[OFR2] AlTa2C MAX phase (space group P63/mmc): bulk modulus K = 206 GPa [measured: bulk modulus 251 GPa (by compression in a diamond-anvil cell)]
[optB86b-vdW] wurtzite BeO (space group P63mc): bulk modulus K = 214 GPa [measured: bulk modulus 212 GPa (wurtzite, isothermal)]
[B3LYP, Reuss's bound, as under hydrostatic pressure] zircon-type bismuth vanadium tetraoxide: bulk modulus K = 109 GPa [measured: BiVO4 (C2/c): bulk modulus 150 GPa]
[r2SCAN, Reuss's bound at 300 K] gamma-tritin tetranitride: bulk modulus K = 181 GPa [measured: bulk modulus 149 GPa (γ, spinel, equation of state)]
[revPBE] alpha-Mg3Bi2 (space group P-3m1): bulk modulus K = 34 GPa [measured: bulk modulus 38.4 GPa (resonant ultrasound spectroscopy)]
[vdW-DF-cx] PbFeO4B (space group Pnma): bulk modulus K = 79 GPa
[optB86b-vdW, Reuss's bound, as under hydrostatic pressure] BaV2O6·H2O (space group P212121): bulk modulus K = 32 GPa
[PBE+D3] antifluorite Mg2Sn (space group Fm-3m): bulk modulus K = 45 GPa [measured: bulk modulus 41 GPa]
[PBE+D3] GaTi2N MAX phase: bulk modulus K = 173 GPa [measured: bulk modulus 189 GPa (powder, synchrotron XRD in a diamond anvil cell to 50 GPa)]
[SCAN, Reuss's bound, as under hydrostatic pressure] α-stannous selenide (space group Pnma): bulk modulus K = 26 GPa [measured: bulk modulus 31.1 GPa (alpha-SnSe, GeS type, orthorhombic Pnma, synchrotron powder XRD in DAC)]
[B3LYP] barite (barium sulphate): bulk modulus K = 51 GPa [measured: bulk modulus 58.5 GPa (barite-type orthorhombic, powder, high-pressure x-ray diffraction)]
[BLYP] rutile magnesium difluoride: bulk modulus K = 89 GPa [measured: bulk modulus 101.32 GPa (tetragonal)]
[r²SCAN] cubic trihafnium tetranitride: bulk modulus K = 229 GPa [measured: bulk modulus 250 GPa (cubic Th3P4 type, approximate, preliminary, pressure derivative fixed at 4)]
[revPBE] ytterbium dititanate (space group Fd-3m): bulk modulus K = 162 GPa [measured: bulk modulus 219 GPa (high-pressure X-ray diffraction)]
[optB86b-vdW] sillenite-type Bi12GeO20: bulk modulus K = 61 GPa [measured: bulk modulus 63.3 GPa]
[r2SCAN0] buetschliite (K2CaC2O6): bulk modulus K = 55 GPa [measured: bulk modulus 48.8 GPa (single crystal, 298 K, single-crystal synchrotron XRD in helium to 6 GPa)]